NaZn13-type BaCu13: theory against experiment

Debye temperature
- calculated, r²SCAN: 312 K
- expt.: 307 K (cubic NaZn13 type, calorimetric, low-temperature specific heat)

Band gap
- calculated, r²SCAN: 0.00 eV
- calculated, r2SCAN+rVV10: 0.00 eV
- expt.: 0 eV (a metal, no gap)